First-principles data

| compound | space group | case | experimental value | functional | calculated bandgap [eV] |
|---|---|---|---|---|---|
| SnGaY2Ge | Cm | - | - | HSE06 | 0.0 |
| BaCa2Mg | P4/mmm | (110) surface, 5.5 Å film | - | PBEsol | 0.0 |
| TiCo3Al2 | Cmmm | (010) surface, 18.3 Å film | - | PBEsol | 0.0 |
| ZnMgO2 | Pna21 | (1 0 0) facet, 8.5 Å thick | Mg0.5Zn0.5O (alloy): band gap = 4.5 eV (film) | BEEF-vdW | 2.1 |
| cubic calcium hexafluorozirconate | Fm-3m | (1 1 0) facet, 12.0 Å thick | - | HSE03 | 7.7 |
| CaBa8 | I4/mmm | - | - | HSE06 | 0.0 |
| rutile SnO2 | P42/mnm | (101) surface, 8.0 Å film | bulk SnO2 (rutile, P42/mnm): band gap = 3.8 eV (powder, UV-vis-NIR diffuse reflectance) | PBEsol+D3(BJ) | 0.7 |
| Heusler HfNi2Al | Fm-3m | (110) surface, 4.3 Å film | bulk HfNi2Al (Heusler, Fm-3m): band gap = 0 eV (a metal, no gap) | HSE06 | 0.0 |
| Ti2HfGeO8 | Immm | - | - | HISS | 4.3 |
| Sb3As5Se12 | Pm | - | - | HSE06+D3 | 1.0 |
| Y3GeTe2 | P-3m1 | (11-20) facet, 8.5 Å thick | - | r2SCAN | 0.0 |
| Ba2SiSeS4 | Cm | - | - | HSE06 | 2.1 |